Calculated properties

When unstrained AlSb (F-43m) is measured, the shear modulus is 32.5 GPa (isotropic average), the Young's modulus is 83 GPa (polycrystal, 298 K), the C12 is 43.4 GPa and the C44 is 41.6 GPa (300 K). When unstrained AlSb (sphalerite, F-43m) is measured, the C11 is 89.39 GPa (300 K, ultrasonic wave propagation). Within rev-vdW-DF2, aluminum antimonide (on the lattice of GaSb) is found to have a Hill shear modulus of 28.91 GPa, a modulus of elasticity (Hill average) of 72.59 GPa, a second-order elastic constant C11 of 76.56 GPa, a second-order elastic constant C12 of 35.93 GPa and a second-order elastic constant C44 of 36.62 GPa.
orthorhombic ordered K0.6Na0.4Cl (Immm, #71) (+1% uniaxial strain along [010]) was studied in GGA-PBEsol, where its longest Cl–X distance (X = first-shell neighbor) equals 3.116 angstrom and its mean lateral strain ε_lat equals -0.129 %.
trigonal Al3PAsSb (P3m1, #156) (+1.5% shear strain between [0001] and [11-20]) was studied in GGA-PBEsol, where its lowest optical-branch frequency at the BZ center (negative for an imaginary mode) equals 51.28 cm-1.
Within r²SCAN, trigonal Ga4N2PAs (P3m1, #156) is found to have a near-Fermi-level density of states (DOS, window half-width ≈ 0.2 eV) of 0.064 states/eV per atom.
tetragonal hafnium germanate (P-4m2, #115) was studied in GW (G0W0@LDA), where its calculated Eg equals 2.09 eV.
tetragonal ordered InP0.8As0.2 (I-4, #82) was studied in GGA-PBEsol, where its average electron effective mass equals 0.03 m₀.
tetragonal ordered InP0.5As0.5 (P-4m2, #115) was studied in PET-OMAD-S (machine-learned potential), where its formation energy from the elements equals -0.20 eV atom⁻¹.
GeSi2N4 (Pm) was studied in GFN1-xTB (tight binding), where its hole conductivity effective mass (directional harmonic mean) equals 1.983 m₀.
cubic pyrochlore calcium pyroniobate (-0.5% biaxial strain in the (110) plane) was studied in MACE-MPA-0+D3(BJ) (machine-learned potential), where its strain energy equals 0.603 meV atom⁻¹ and its direction-averaged in-plane stress σip (positive for tension) equals -1.475 GPa.
When FeCo2Ga (Fm-3m) is measured, the formation enthalpy is -103.2 kJ/mol (powder, 298 K, high-temperature direct synthesis calorimetry). orthorhombic FeCo2Ga (Cmmm, #65) was studied in GGA-PBEsol, where its formation energy from the elements equals -0.19 eV atom⁻¹.
Within PBE+D3, hexagonal ordered InSe0.5S0.5 (P-6m2, #187) (P-6m2 order with 0% unlike pairs) (remark: doubtful: it includes the strain energy of another functional's geometry) is found to have a formation energy from the elements of -0.57 eV atom⁻¹.
Within PBE+D3(BJ), trigonal TaW3S4Se4 (P3m1, #156) (-0.5% uniaxial strain along [1-100]) is found to have a mean lateral strain ε_lat of 0.087 %.
As measured, FeAl (Pm-3m) has a volume of 12.32 Å³/atom (diffraction). Within CHGNet 0.3.0 (machine-learned potential), cubic iron monoaluminide (Pm-3m, #221) is found to have a V/N of 11.8 Å^3/atom.
A free-standing 2D crystal of indium monotelluride (-1% biaxial strain in its plane) was studied in GGA-PBE, where its lowest optical-branch frequency at the BZ center (negative for an imaginary mode) equals 31.23 cm-1.
white tin (tin) (at 3 GPa) was studied in GGA-PBEsol, where its relative volume change equals -4.605 %.
MoPtSeTe3 (P3m1) was studied in HSEsol, where its calculated Eg equals 0.00 eV.